DFT results

formula; symmetry; case; experiment; functional; average volume per atom [Å3/atom]
orthorhombic ruthenium diboride; -; +0.5% biaxial strain in the (100) plane; unstrained RuB2 (Pmmn): volume 8.97 Å³/atom (diffraction); vdW-DF-cx; 9.0
magnesium gallate; Cmcm, No. 63; -; -; MACE-MPA-0 (machine-learned potential); 9.7
Hf2WCu; P4/mmm; -; -; rMS-RPBEl; 17.5
InGa3NP2As; Pmm2, No. 25; -3% biaxial strain in the (001) plane; -; DFT-PBEsol; 18.8